| Formula | Space group | Theory | r2SCAN band gap before spin-orbit correction [eV] | lab value |
|---|---|---|---|---|
| KNa$_{2}$Ag$_{2}$Br$_{5}$ | C2/m | DFT-r2SCAN | 2.86 | - |
| NaBiGe2Cl8 | P-1 | DFT-r2SCAN | 2.93 | - |
| Na$_{3}$Al(SO$_{4}$)$_{3}$ | R$\bar{3}$ | DFT-r2SCAN | 6.54 | - |
| C$_{32}$H$_{36}$Cl$_{2}$N$_{4}$O$_{4}$Ru | P$\bar{1}$ | DFT-r2SCAN | 1.02 | - |
| SrV$_{2}$O$_{6}$ | C2/m | DFT-r2SCAN | 2.84 | - |
| Au$_{2}$Se$_{3}$ | C2/c | DFT-r2SCAN | 0.14 | - |
| Ag3In3SnS8 | R-3m | DFT-r2SCAN | 0.46 | - |
| GeAs$_{4}$Te$_{7}$ | P$\bar{3}$m1 | DFT-r2SCAN | 0.33 | - |
| AuSbSe | C2/c | DFT-r2SCAN | 0.22 | - |
| BaAg$_{2}$SiSe$_{3}$S | Cm | DFT-r2SCAN | 0.88 | - |
| RbLiSnS$_{2}$ | C2/m | DFT-r2SCAN | 1.71 | - |
| Rb2Ca2SbP | P4mm | DFT-r2SCAN | 2.06 | - |
| Sr2Zr7O16 | R-3 | DFT-r2SCAN | 4.58 | - |
| RbSrInO$_{3}$ | Cmcm | DFT-r2SCAN | 2.68 | - |
| LaBiCu$_{2}$O$_{2}$Te$_{2}$ | P4mm | DFT-r2SCAN | 0.24 | - |
| Ge$_{2}$SeS | R3m | DFT-r2SCAN | 0.42 | Ge2SeS (alloy, Pnma): band gap 1.28 eV (optical absorption) |